Compound	Symmetry	System	expt.	Theory	Remark	Result
rocksalt cadmium monosulfide (001) surface	Fm-3m, #225	5.4-Å-thick slab	CdS (P63mc): electron affinity 4.5 eV (n-type)	vdW-DF2	-	CBM depth below vacuum 5.0 eV
α-cristobalite SiO2	P41212	neutral Si vacancy, 24-atom cell, O-rich	-	PBEsol	-	ΔE_f 7.4 eV
D019 WIr3 (0001) surface	P63/mmc, #194	6.6-Å-thick slab	-	MACE-MPA-0 (machine-learned potential)	-	surface energy γ 2.6 J/m^2
BiSbSeTe2	-	2D sheet	-	HSEsol	-	ionization potential 5.4 eV
MoReS2Te2	Imm2, #44	Se_Te (next to 2 Mo and 1 Re), sublattice concentration 1/8	-	PBE	-	lattice parameter a 7.123 angstrom; lattice parameter b 7.282 angstrom; c-axis lattice parameter 10.21 angstrom; ⟨d⟩ from the doped site to its 3 NNs 2.728 angstrom; relative change in volume per atom -1.519 %
Nb3WO8	C2/m, #12	-	-	r2SCAN	-	mean atomic volume 12 Å³/atom
NiAgCu2 (010) surface	P21/m, #11	6.6-Å-thick slab	-	PBE	doubtful	average DOS within approximately ±0.2 eV of the Fermi level 0.577 states/eV per atom
LaZnSbO (100) surface	P4/nmm, #129	6.3-Å-thick slab	-	r2SCAN	-	ionization potential 2.9 eV
NbSnSe3S	Pm, #6	-	-	PBE+D3(BJ)	-	mean atomic volume 24 Å³/atom
SnGe4Se2Te3	Cm, #8	-	-	PBE	doubtful: the gap is so narrow that the bands may be crossed or inverted	theoretical direct band gap 0.122 eV
YScAlN3	P3m1, #156	-	-	PBEsol	-	bulk modulus B 203 GPa
BaCaZrHfO6	F-43m, #216	-	-	LDA	doubtful: it includes the strain energy of another functional's geometry	ΔE_mix vs. Fm-3m Ba2ZrHfO6 and Fm-3m Ca2ZrHfO6 6.329 meV atom⁻¹
Na2SrGeS4	I-42m	-	-	LDA	-	ΔE_f -1.3 eV atom⁻¹
Pd3Pt5Ge4Si4	Cm	-	-	WC	doubtful: it includes the strain energy of another functional's geometry	ΔE_f -0.6 eV atom⁻¹
corundum-type diindium trioxide (0001) surface	-	7.3-Å-thick slab	-	LDA	-	surface energy γ 1.4 J/m^2
monoclinic HfO2	P21/c	(010) surface, 10.4 Å film	-	PBE	-	surface energy γ 2.5 J/m^2
Si6Ge5Sn	P3m1, #156	Co_Si (site 3 of 6), sublattice concentration 1/18	-	PBEsol	-	average DOS within approximately ±0.4 eV of the Fermi level 0.172 states/eV per atom
Mg3Br4Cl2	-	sheet	-	PBEsol	-	ΔE_f -1.7 eV atom⁻¹
TaSn3Se8	C2/m, #12	2D sheet, thickness 1 layer	-	rev-vdW-DF2	doubtful	average DOS within approximately ±0.2 eV of the Fermi level 0.249 states/eV per atom
Ga2Al3As3Sb2 (010) surface	Cm, #8	8.4-Å-thick slab	-	PBE	-	surface energy γ 0.5 J/m^2
α-Ti	P63/mmc	Mg substituting for Ti, 6.25% Mg	-	r2SCAN	-	lattice parameter a 2.941 angstrom; c-axis lattice parameter 4.666 angstrom; ⟨d⟩ from the doped site to its 12 NNs 2.928 angstrom; relative change in volume per atom 0.964 %
MnBi	P63/mmc	(11-20) surface, 4.3 Å film	-	PBE	-	workfunction 4.2 eV
WTa2Al9	Fmmm, #69	-	-	rev-vdW-DF2	-	average DOS within approximately ±0.4 eV of the Fermi level 0.278 states/eV per atom
RbF	Fm-3m	(001) surface, 10.9 Å film	bulk RbF (Fm-3m): band gap 10.3 eV	HSE06@PBE	-	theoretical direct band gap 6.923 eV